First-principles data

At the hybrid DFT (HSE06) level, a substitutional Si impurity at the Al site (site 3 of 3) in rhombohedral Al3 As5 In3 P1 (space group No. 146) (1/6 substitution) shows a calculated widest gap near the Fermi level of 1.100 eV and a calculated gap between filled and empty levels of 0.000 eV.

According to DFT (PBEsol), a substitutional In impurity at the Si site in orthorhombic Ge1 Mg2 N4 Si1 (space group No. 31) (1/4 substitution) has a calculated widest gap near the Fermi level of 2.151 eV and a calculated gap between filled and empty levels of 0.000 eV.

According to hybrid DFT (HSE06), cubic double perovskite Sr2GaTaO6 has a calculated widest gap near the Fermi level of 5.538 eV and a calculated gap between filled and empty levels of 5.538 eV.

At the rVV10 level, Hf2Sn2S3Se5 (space group P3m1) shows a calculated widest gap near the Fermi level of 0.480 eV and a calculated gap between filled and empty levels of 0.480 eV.

In experiments on TeO3 (R-3c), the band gap is 3.25 eV (VF3-type rhombohedral (phase I, beta-TeO3), powder). According to hybrid DFT (HSE06), beta-TeO3 has a calculated widest gap near the Fermi level of 3.013 eV and a calculated gap between filled and empty levels of 3.013 eV.

When In0.25Ga0.75As (alloy, F-43m) is measured, the band gap is 1.18 eV (film, strained on GaAs, optical measurement). At the r2SCAN+rVV10 level, a substitutional Si impurity at the In site in trigonal ordered In0.25Ga0.75As (space group No. 156) (1/4 substitution) shows a calculated widest gap near the Fermi level of 0.579 eV and a calculated gap between filled and empty levels of 0.000 eV.

According to DFT (LDA), tetragonal Ag1 Cl2 Li1 (space group No. 122) has a calculated widest gap near the Fermi level of 2.529 eV and a calculated gap between filled and empty levels of 2.529 eV.

At the hybrid DFT (HSE06) level, HfZrSn2S8 (space group C2/m) shows a calculated widest gap near the Fermi level of 1.197 eV and a calculated gap between filled and empty levels of 1.197 eV.

According to hybrid DFT (HSE06), a substitutional O impurity at the N site in antiferroelectric KCN (1/8 substitution) has a calculated widest gap near the Fermi level of 4.569 eV, a calculated gap between filled and empty levels of 1.885 eV, a net spin moment of the cell of 1 μB and a largest spin moment on one atom of 0.187 μB.

In experiments on PtS (P42/mmc), the optical gap is 0.8 eV (298 K). According to SCAN, PtS (space group P42/mmc) has a calculated widest gap near the Fermi level of 0.750 eV and a calculated gap between filled and empty levels of 0.750 eV.

According to HSE12s, Sr4P2ClBr (space group P2/m) has a calculated widest gap near the Fermi level of 2.209 eV and a calculated gap between filled and empty levels of 2.209 eV.

At the B1WC level, triclinic Ga3 In5 S1 Se7 (space group No. 1) shows a calculated widest gap near the Fermi level of 1.348 eV and a calculated gap between filled and empty levels of 1.348 eV.

Measurements on Bi1 Mn1 O5 V1 (P-1) find a band gap of 1.8 eV (powder, diffuse reflectance). According to DSH, triclinic Bi1 Mn1 O5 V1 (space group No. 2) has a calculated widest gap near the Fermi level of 4.816 eV, a calculated gap between filled and empty levels of 4.816 eV and a largest spin moment on one atom of 4.666 μB.

In the lab, undoped CdGeP2 (I-42d) shows a band gap of 1.8 eV. At the DFT (LDA) level, a substitutional Si impurity at the Ge site in chalcopyrite CdGeP2 (space group No. 122) (1/10 substitution) shows a calculated widest gap near the Fermi level of 0.733 eV and a calculated gap between filled and empty levels of 0.733 eV.

According to PBE0, Ga7NP3As3 (space group Cm) has a calculated widest gap near the Fermi level of 0.619 eV and a calculated gap between filled and empty levels of 0.619 eV.

When Si0.5Ge0.5 (alloy, amorphous) is measured, the optical gap is 1.45 eV (film, hydrogenated a-Si,Ge:H, about 50 at.% Ge, glow discharge, Tauc plot). At the hybrid DFT (HSE06) level, neutral Ge on the Si site (next to 3 Ge and 1 Si) in monoclinic ordered Si0.5Ge0.5 (space group No. 11) (48 atoms/cell) shows a calculated widest gap near the Fermi level of 0.973 eV and a calculated gap between filled and empty levels of 0.973 eV.